DFT results

Crystal, Space group, System, Theory, Result, experimental value
SnCrKS4, "Pm, no. 6", -, r2SCAN+rVV10, maximum magnetic moment on an individual atom 2.76 Bohr magnetons; saturation magnetic polarisation Js 0.00 T; energy of the lowest non-ferromagnetic order relative to the ferromagnetic state -21 meV per magnetic atom, -
Sr3UO6, R3, -, r2SCAN meta-GGA, formation energy -3.32 eV per atom, "Sr3UO6 (P21): formation enthalpy = -3255.4 kJ/mol (298 K, from dissolution in 5.075 M HCl, solution calorimetry)"
AlGaRu, "P4/mmm, no. 123", -, "phonons alone in PBEsol, at 300 K", electron λ_mfp(300 K) 16.0 nm, -
Y2CeO4Cl2, "I4/mmm, no. 139", temperature: 300, GGA-PBEsol, "lattice thermal conductivity along the most conductive direction at 300 K from the Boltzmann transport equation with PBEsol 7.33 W m-1 K-1; smallest eigenvalue of the κ_lat tensor at T = 300 K (PBEsol) 1.45 W m-1 K-1; κL,max/κL,min (PBEsol, 300 K) 5.0; average lattice thermal conductivity of the isotopically pure crystal at 300 K (BTE, PBEsol) 5.40 W m-1 K-1; mean relative phonon linewidth at 300 K (BTE, PBEsol) 2.2 %; phonon mean free path at 50% cumulative lattice thermal conductivity at 300 K (BTE, PBEsol) 9.4 nm", -
VLa3Sb5, "P63/mcm, no. 193", -, "PBEsol, Reuss's bound at 300 K", bulk modulus in the Reuss approximation at 300 K calculated with the PBEsol functional 61.8 GPa, -
NbTa2, "Fmmm, no. 69", -, anisotropic Eliashberg theory in PBEsol, anisotropic Eliashberg Tc 9.9 K, -
AlMgSbTe, "Pmn21, no. 31", -, HSE06 hybrid DFT, calculated bandgap 2.33 eV, -
CuS2, Pnnm, -, linear response in PBEsol, λ 0.41, "CuS2 (Pa-3): electron–phonon coupling constant = 0.47 (by McMillan's formula, from Tc and the Debye temperature)"
Ca2BeAsP, Cmc21, -, HSE06 hybrid DFT, formation energy -1.02 eV per atom, -
V4C3H, R-3m, -, r2SCAN meta-GGA, magnetic moment per atom 0.00 Bohr magnetons per atom, -
LiNi2FeO4, I-4m2, -, r2SCAN+U, maximum magnetic moment on an individual atom 3.91 Bohr magnetons; saturation magnetic polarisation Js 0.00 T; energy of the lowest non-ferromagnetic order relative to the ferromagnetic state -131 meV per magnetic atom, -
PtLi2P, "R-3m, no. 166", -, r2SCAN meta-GGA, "electron-phonon resistivity at 300 K along the direction of highest conductivity 13.38 uOhm cm; electrical resistivity anisotropy ratio (max/min) 32.39; ρph(77 K) from Ziman's formula with r2SCAN 3.32 uOhm cm; temperature coefficient of resistivity (TCR) due to electron-phonon scattering at 300 K, calculated with r2SCAN 0.37 % per K; τ_Drude (300 K, r2SCAN) 7.2 fs; intraband plasma energy at the r2SCAN level 5.88 eV", -
Al4CaNa, "F-43m, no. 216", -, r2SCAN meta-GGA, D_calc 2.27 g/cm3; ΔE vs. competing phases 21 meV atom⁻¹; cohesive energy (E_coh) 3.08 eV per atom; electronic DOS g(EF) 0.60 per eV per atom, -
BaPdTe, P-6m2, -, a constant relaxation time in r2SCAN with spin-orbit coupling, "undoped Seebeck coefficient at 600 K 13 μV/K; n-type Seebeck coefficient S (CRTA, n = 10²⁰ cm⁻³, T = 600 K) -170 μV/K; thermopower at 600 K for hole doping of 10²⁰ cm⁻³ within the constant scattering time approximation 108 μV/K", -
Li3KP, "P-3m1, no. 164", -, r2SCAN meta-GGA, calculated bandgap 0.00 eV, -
Cs2NbO3F, Cmc21, -, r2SCAN+rVV10, cell volume per atom 18.2 Å3/atom, -